crystal  symmetry  system  lab value  theory  calculated electronic band gap [eV]
stishovite (SiO₂)  P4₂/mnm, No. 136  (001) facet, 5.4 Å film  bulk SiO2 (P42/mnm): optical gap = 8.75 eV (single crystal, 290 K, optical absorption threshold)  HSE06@PBE  6.03